[DFT (PBE)] Cd3CoSe2S2 [Amm2], spins ferromagnetic: average volume per atom = 25.7 A^3/atom
[DFT (r2SCAN)] L12 Pt3Ti: average volume per atom = 15.1 A^3/atom [experimental value: volume = 14.80 Å³/atom (diffraction)]
[DFT (r2SCAN)] CdGeO3 [R-3c, No. 167], (0001) plane strained biaxially by +1%: average volume per atom = 10.6 A^3/atom [experimental value: unstrained CdGeO3 (C2/c): volume = 13.41 Å³/atom (diffraction)]
[SevenNet-0 (machine-learned potential)] Ag2Ba2PSb [P-6m2, No. 187]: average volume per atom = 29.7 A^3/atom